First-principles data

orthorhombic ordered ZnS₀.₂₅Se₀.₅Te₀.₂₅ (#38) by PBEsol => mean electron effective mass 0.10 electron masses
tetragonal AgTi₄ (#139), fixed AgAl₄ cell by PET-OMat-S (machine-learned potential) => lowest optical phonon at the zone centre (negative if imaginary) 102.1 cm⁻¹
L11-ordered AuCu by HSE06 => volume 15.1 Å³ per atom [experimental value: AuCu (P4/mmm): volume 14.39 Å³/atom (diffraction)]
HfNbSi2CGe3 (Cm) by r2SCAN => density of states within about 0.2 eV of the Fermi level 0.320 states/eV per atom
tetragonal Ba₂HfSe₄ (#139), biaxially strained by +0.5% in the (001) plane by mBJ => calculated band gap 1.01 eV
tetragonal zirconium diantimonide (#129) by TPSS => volume 24.4 Å³ per atom [experimental value: ZrSb2 (Pnnm): volume 24.13 Å³/atom (diffraction)]
hexagonal RbCdP (#194) by LDA => formation energy -0.36 eV per atom
orthorhombic LaTi₃ (#65) by BEEF-vdW => calculated band gap 0.00 eV
monoclinic Y₄Te₃S₄ (#12), under +2.4% shear between [100] and [010] by LDA => energy relative to the unstrained cell 1.357 meV/atom, shear stress 0.702 GPa
cubic VCr (#221) by LDA (remark: without LO-TO splitting) => highest zone-center phonon frequency 331 cm⁻¹
hexagonal YRuSi (#187) by PBEsol => volume 18.8 Å³ per atom
ZrTe2 (R-3m), +0.5% biaxial strain in the (0001) plane by HSE06+D3(BJ) => volume 29.3 Å³ per atom
hexagonal IrGe₂ (#191) by HSE06 => volume 15.9 Å³ per atom
cubic caesium telluride (#225) by GAM => volume 64.3 Å³ per atom
orthorhombic AlRuGa (#47) by HSE06 => lowest optical phonon at the zone centre (negative if imaginary) 150.3 cm⁻¹
cubic CaSrSi (#216) by HSE12s => mean electron effective mass 0.47 electron masses
trigonal MoSiGe (#153), P = 9 GPa by r2SCAN => lowest optical phonon at the zone centre (negative if imaginary) 159.5 cm⁻¹
tetragonal Rb₂CsTcO₄ (#82) by LDA (remark: doubtful) => mean electronic relative permittivity 3.497, long-wavelength refractive index (mean over directions) 1.870
orthorhombic BaInGe (#62) by PBEsol => formation energy -0.54 eV per atom
Mg2NiGa3 (Pmm2), on the lattice of Mg2PdGa3 by HSE06 (remark: doubtful: the k-mesh, or the interpolation on it, may be too coarse) => density of states within about 0.2 eV of the Fermi level 0.346 states/eV per atom
rhombohedral IGZO (#160), under +1.5% shear between [0001] and [11-20] by PET-OMAD-S (machine-learned potential) => energy relative to the unstrained cell 0.475 meV/atom, shear stress 0.882 GPa
monoclinic Cd₂Hg₃ZnS₆ (#8) by SevenNet-0 (machine-learned potential) => shear modulus (Hill average) 15.00 GPa, Young's modulus (Hill average) 41.02 GPa, Poisson's ratio (Hill average) 0.367, longitudinal speed of sound in a polycrystal 3.498 km/s, transverse speed of sound in a polycrystal 1.601 km/s, elastic Debye temperature 182.2 K
MgGa2Se4 (P-42m) by HSE06 => calculated smallest direct gap 2.237 eV [experimental value: MgGa2Se4 (defect chalcopyrite-like, tetragonal, I-4): band gap 2.96 eV (powder, 300 K, UV-Vis-NIR diffuse reflectance)]
cubic ZrAu₂Zn (#225) by HSEsol => calculated band gap 0.00 eV
trigonal Al₂WO₆ (#162), (0001)-plane biaxial strain: -3.6%, cell clamped out of plane by r2SCAN => lowest optical phonon at the zone centre (negative if imaginary) 285.6 cm⁻¹, mean electronic relative permittivity 4.751, long-wavelength refractive index (mean over directions) 2.180, birefringence (extraordinary less ordinary index) 0.162
monoclinic TaNi (#11) by HSE06 => density of states within about 0.2 eV of the Fermi level 0.659 states/eV per atom, mean Fermi velocity 4.164 10⁵ m/s
CaCdGe (P4/nmm) by SCAN => density of states within about 0.2 eV of the Fermi level 0.185 states/eV per atom
orthorhombic Na₂POF₅ (#44) by r2SCAN => formation energy -2.73 eV per atom
rhombohedral Ti₃S₅Se (#146), fixed Hf₃S₅Se cell by r2SCAN+D3(BJ) => lowest optical phonon at the zone centre (negative if imaginary) -29.81 cm⁻¹
tetragonal CuAgHgSnS₄ (#82), biaxially strained by +2.25% in the (001) plane by PET-MAD-S 1.6 (machine-learned potential) => volume 23.2 Å³ per atom
trigonal Ba₂CaH₆ (#164) by PBEsol => formation energy -0.54 eV per atom
tetragonal KAlS₂ (#122) by rev-vdW-DF2 => shear modulus (Hill average) 13.07 GPa, Young's modulus (Hill average) 34.84 GPa, elastic constant C11 86.53 GPa, elastic constant C12 27.74 GPa, elastic constant C13 24.33 GPa